Calculated properties

[PBE+D3(BJ)] MoSTe (Pm), Bi substituting for Te (site 2 of 4), 25% Bi: density of states within about 0.4 eV of the Fermi level = 0.469 states/eV per atom
[DFT-r2SCAN] monoclinic hafnium titanate (HfTiO4) (P2/c, no. 13): formation energy = -3.55 eV/atom; vs expt.: HfTiO4 (orthorhombic alpha-PbO2 type, disordered, Pbcn): formation enthalpy -2034 kJ/mol, or -3.513 eV/atom (powder, 298 K, oxide-melt solution calorimetry with tabulated oxide enthalpies)
[revPBE+D3(BJ)] AlH3 (Pnnm), (010) surface, 3.7 Å film: ionization energy = 5.86 eV
[DFT-PBE] 2H-WSSe, two-dimensional crystal, thickness 1 layer: mean electron effective mass = 0.32 m_e
[DFT-PBE] orthorhombic AuPb2Sn2 (Aea2, no. 41): lattice constant a = 6.944 Å, lattice constant b = 6.823 Å, lattice constant c = 11.98 Å, density = 9.935 g/cm³, mean distance to the nearest neighbour = 2.946 Å, shortest distance between two atoms = 2.843 Å
[PBE+D3(BJ)] trigonal Ge5Si (P3m1, no. 156), substitutional phosphorus impurity at the silicon site (P_Si), site fraction 1/4 (remark: doubtful): net spin moment of the cell = 0.325 μB, largest spin moment on one atom = 0.034 μB
[PBEsol+D3(BJ)] BiSb3Se3Te3, neutral selenium on the antimony site (Se_Sb) (next to 3 Se) in a sheet, relative to the pure elements, supercell of 20 atoms (remark: doubtful: it includes the strain energy of another functional's geometry): formation energy = 1.37 eV
[HSE06@PBE] GeSiO4 (P21), (001) surface, 21.4 Å film: electron affinity = 5.05 eV
[r2SCAN+rVV10] monoclinic CaGa2C2 (P2/m, no. 10), (110) face, thickness t = 10.2 Å (remark: doubtful: it includes the strain energy of another functional's geometry): surface energy = 0.27 J/m2
[DFT-PBE] tetragonal platinum dibismuthide (PtBi2) (I4/mmm, no. 139), (100) face, thickness t = 6.8 Å: work function = 4.34 eV
[DFT (LDA)] hexagonal MoVS4 (P-6m2, no. 187): density of states within about 0.4 eV of the Fermi level = 0.360 states/eV per atom, spin polarisation near the Fermi level = -10.65 %, largest spin moment on one atom = 0.547 μB
[PBE+D3(BJ)] trigonal NbWS3Te (P3m1, no. 156), substitutional selenium impurity at the sulfur site (Se_S) (site 1 of 3), site fraction 1/12 (remark: doubtful): density of states within about 0.4 eV of the Fermi level = 0.503 states/eV per atom
[DFT-PBEsol] tetragonal PdNiGe (P4/nmm, no. 129), substitutional cobalt impurity at the nickel site (Co_Ni), 12.5% Co-doped: density of states within about 0.4 eV of the Fermi level = 0.205 states/eV per atom
[PET-MAD-S 1.6 (machine-learned potential)] trigonal TaSiC2 (P3m1, no. 156), neutral silicon monovacancy (V_Si) (site 1 of 2), relative to the pure elements, supercell of 32 atoms: formation energy = 5.84 eV
[DFT (LDA)] GeSe2 (Fdd2): hole mass (harmonic mean over directions) = 2.962 m_e
[DFT-PBE] cubic NbRu2Ti (Fm-3m, no. 225) (remark: doubtful: it includes the strain energy of another functional's geometry): formation energy = -0.46 eV/atom
[HSE06@PBE] HfSiC2 (P3m1), (11-20) surface, 8.3 Å film: ionization energy = 4.42 eV
[rev-vdW-DF2] Ge2SeTe (Pmc21), sheet, 2 layers (remark: doubtful: the cells may differ in a second way, such as a distortion that only some of them made, so their differences needn't come from the stated change): ionization energy = 4.39 eV
[SCAN] SbAs3N4, sheet (remark: doubtful: it includes the strain energy of another functional's geometry): energy of mixing from AsN and SbN as such sheets = 8.678 meV/atom
[WC] rhombohedral CuIrO3 (R-3c, no. 167): density of states within about 0.4 eV of the Fermi level = 0.754 states/eV per atom
[PBE+rVV10L] bcc Fe (Im-3m), (001) surface, 9.9 Å film: density of states within about 0.2 eV of the Fermi level = 1.158 states/eV per atom, spin polarisation near the Fermi level = -15.68 %, largest spin moment on one atom = 2.954 μB
[r2SCAN+rVV10] glaserite-type K3NaSe2O8 (P-3m1) (remark: doubtful): hole mass (harmonic mean over directions) = 4.497 m_e
[DFT (LDA)] ZrSn2Se3S3, two-dimensional crystal (remark: doubtful: it includes the strain energy of another functional's geometry): energy of mixing from ZrSn2S6 and ZrSn2Se6 as such sheets = -6.361 meV/atom
[optB86b-vdW] rhombohedral GaVC2 (R3m, no. 160), (11-20) face, thickness t = 9.8 Å: calculated smallest direct gap = 0.687 eV
[DFT-r2SCAN] hexagonal HfSe (P-6m2, no. 187): lattice constant a = 3.512 Å, lattice constant c = 3.601 Å, density = 11.12 g/cm³, mean distance to the nearest neighbour = 2.712 Å, shortest distance between two atoms = 2.712 Å
[MACE-MPA-0 (machine-learned potential)] monoclinic Mg2SnSiN4 (Pc, no. 7): formation energy = -0.81 eV/atom
[DFT (LDA)] monoclinic Na6ZnSn2 (C2/m, no. 12), (010) face, thickness t = 5.4 Å (remark: doubtful: it includes the strain energy of another functional's geometry): surface energy = 0.35 J/m2
[DFT-r2SCAN] tetragonal Sr2TiRuO6 (P4/mmm, no. 123), substitutional hydrogen impurity at the oxygen site (H_O) (next to 2 Ru), site fraction 1/24: lattice constant a = 5.576 Å, lattice constant c = 3.851 Å, mean distance from the doped site to its 2 nearest neighbours = 1.850 Å, change in volume per atom = -0.295 %
[DFT-PBE] Nb3MoCrN5 (P3m1), S substituting for N (site 3 of 5), 5% S: density of states within about 0.4 eV of the Fermi level = 0.457 states/eV per atom
[DFT-PBE] orthorhombic Hf3TiO8 (Immm, no. 71): density = 8.075 g/cm³, mean distance to the nearest neighbour = 2.028 Å, lattice constant a = 6.329 Å, lattice constant b = 6.797 Å, lattice constant c = 6.801 Å, mean distance from Ti to its 6 nearest neighbours = 2.004 Å
[DFT-PBEsol] rhombohedral Zr2W2C3 (R3m, no. 160): density of states within about 0.4 eV of the Fermi level = 0.383 states/eV per atom
[DFT-PBE] alpha-magnesium: volume = 22.9 Å³/atom; vs expt.: volume 23.79 Å³/atom (diffraction)